Calculated properties

Cu3Hf2Nb2O12 (Pn-3) | Meep, on r2SCAN+U with the gap of HSE06 | wire-grid extinction ratio at 193 nm: 31.8 dB | wire-grid transmittance at 193 nm: 27 %
calcium metavanadate (C2/m, no. 12) | r2SCAN | electronic permittivity by r2SCAN: 4.67
V4CAs3 (P63/mmc, no. 194) | r2SCAN | volume: 13.3 Å³/atom
Zr2BSe(10-17) slab (R-3m, no. 166) | r2SCAN | work function: 4.00 eV
TiTa3N4 (Pm-3m) | r2SCAN | spin polarisation of the current, negative for the minority spin: 0.00 % | lowest plasma frequency of any direction: 10.41 eV | highest plasma frequency of any direction: 10.41 eV | resistivity times mean free path: 4.8 10⁻¹⁶ Ω m² | resistivity times mean free path, along the best axis: 4.8 10⁻¹⁶ Ω m² | resistivity times mean free path, along the worst axis: 4.8 10⁻¹⁶ Ω m²
Ca8Mg2NiPt (Imm2), wavelength: 633, thickness: 10 | r2SCAN | least plasma energy over polarisations: 2.36 eV | ratio of the second-greatest to the greatest of the three principal plasma energies: 0.97 | reflectance at 633 nm: 72 % | plasmonic quality −ε1/ε2 at 633 nm: 1.23 | lightness L*: 87 | redness a*: -2
α-LiGaO2 (R-3m) | r2SCANh | computed least direct gap: 6.10 eV | density: 5.18 g/cm³ | energy above competing phases: 38 meV/atom; vs lab value: LiGaO2 (orthorhombic, Pna21): band gap 5.6 eV; LiGaO2 (orthorhombic, class 2mm, Pna21): density 4.19 g/cm³
Ba4Y3AgAl4O15 (P63mc, no. 186) | r2SCAN | net magnetic moment: 0.00 μB/atom
Pa2PbC (P63/mmc, no. 194) | r2SCAN | density: 13.12 g/cm³ | energy above competing phases: -32 meV/atom | cohesive energy: 6.19 eV/atom | states at Fermi level: 0.55 per eV per atom
Zr4O5N2(110) slab (I4cm, no. 108) | r2SCAN | surface energy: 1.61 J/m2
RbSnBi (P63mc, no. 186) | r2SCAN | bulk modulus: 21 GPa
LiCaN (P21/c, no. 14) | r2SCAN | formation energy: -0.75 eV/atom; vs lab value: LiCaN (Pnma): formation enthalpy -217 kJ/mol (powder, high-temperature oxide melt drop solution calorimetry)